Simulation summary

Calculations on K2Na2SiO4 (C2/m) with evGW0@r2SCAN yield a calculated band gap of 2.04 eV.
With MS2, we obtain for AuMgCuZn (F-43m) a density of states within about 0.2 eV of the Fermi level of 0.258 states/eV per atom and a mean Fermi velocity of 12.74 10⁵ m/s.
With GGA-PBEsol, we obtain for Ga5P3Se3 (Pmm2) a bulk modulus of 57 GPa.
With HSE, we obtain for T′-La2PdO4 (I4/mmm) (on the lattice of La2CuO4) (remark: doubtful) a calculated band gap of 0.65 eV.
Calculations on Sc3C2 (C2/m) with r²SCAN yield a lattice constant a of 5.832 Å, a lattice constant b of 3.365 Å, a lattice constant c of 8.489 Å, a density of 3.167 g/cm³, a mean distance to the nearest neighbour of 2.242 Å and a mean distance from Sc to its 3 nearest neighbours of 2.273 Å.
Calculations on BeZnSnPbBi4 (I-4) with HISS yield a volume of 32.7 Å³ per atom.
Calculations on SrNiSi (P4/nmm) with r²SCAN yield a density of 4.107 g/cm³, a mean distance to the nearest neighbour of 2.588 Å, a lattice constant a of 3.988 Å, a lattice constant c of 8.869 Å and a mean distance from the Ni site to its 4 nearest neighbours of 2.277 Å.
With r²SCAN, we obtain for Ca2AuAl7 (P4mm) a resistivity from phonons at 300 K (in the basal plane) of 10.49 μΩ cm, a resistivity from phonons at 300 K (along c) of 109.7 μΩ cm, an electron-phonon coupling constant λ of 0.245 and an electrons' mean free path at 300 K of 16.28 nm.
With r²SCAN, we obtain for Hg5S4Te (I-4m2) an energy of formation of -0.20 eV per atom.
With PET-OMAD-S (machine-learned potential), we obtain for ordered BaZrAs0.5P0.5 (Imma) an energy of formation of -0.91 eV per atom.
Calculations on CaInAlCl4F2 (C2) with HISS yield a highest zone-centre vibration of the computed cell of 688.8 cm⁻¹ and an energy of mixing from CaInAlF6 and CaInAlCl6 in the P312 structure of -18.13 meV/atom.
Experiment gives Na3InP2 (P21/c) a band gap of 1.37 eV (powder, UV-Vis reflectance). Calculations on Na3InP2 (Ibam) with LDA yield a calculated smallest direct gap of 0.687 eV.